1. Cu2 O5 Sr3 (Immm, No. 71), (010) surface, 5.9 Å film: HSE (remark: doubtful: it includes the strain energy of another functional's geometry) surface formation energy 0.98 J/m²
2. Rh2 Ti2 Y1 (I4/mmm, No. 139), (100) surface, 8.4 Å film: optB86b-vdW work function 3.95 eV
3. B1 O2 Se1 Y1 (Cmc2_1, No. 36): SevenNet-0 (machine-learned potential) formation energy -2.52 eV/atom
4. Se8 Ta1 W3 (Imm2, No. 44), point defect W_Se^{0} (site 1 of 4), 24-atom cell, from the pure elements: DFT-LDA (remark: doubtful: it includes the strain energy of another functional's geometry) defect formation enthalpy ΔH_f 4.77 eV
5. Nb1 Pt2 S3 Te3 (Cm, No. 8): r2SCAN+rVV10 average volume per atom 24.0 A^3/atom
6. Al1 Ce1 (Cmcm, No. 63): HSE net magnetization 0.51 Bohr magnetons per atom; vs experiment: saturation moment per atom = 0.8 μB (in a saturating field, 2 K, magnetisation at 140 kOe)
7. Ac1 Se2 Tl1 (R-3m, No. 166), (11-20) surface, 11.3 Å film: GGA-PBEsol surface formation energy 0.62 J/m²
8. C1 Ge2 Si1 (R3m, No. 160), point defect Si_C^{0}, 28-atom cell: optB88-vdW N(E) within ~0.4 eV of E_F 0.090 states/eV per atom